First-principles data

Calculations on Ge1 I1 Sc1 Se2 [I4̄m2] (-0.8% biaxial strain in the (001) plane) with DFT-LDA yield a theoretical smallest direct gap of 0.784 eV.
With GW (G0W0 from PBE), we obtain for α-GeSe [Pnma] (-0.8% biaxial strain in the (100) plane) a theoretical smallest direct gap of 1.055 eV. As measured, unstrained GeSe (Pnma) has a smallest direct gap of 1.15 eV (single crystal, room-temperature absorption).
Calculations on Li4 O1 S3 Sn1 [Cmc2₁] with HSE06@PBE yield a theoretical smallest direct gap of 2.754 eV.
With GW (G0W0 from PBEsol), we obtain for cubic BaTiO3 [Pm-3m] a theoretical smallest direct gap of 3.288 eV. When it is measured, the band gap is 3.41 eV (thermal gap from high-temperature equilibrium conductivity (above 600 C), conductivity minimum vs PO2).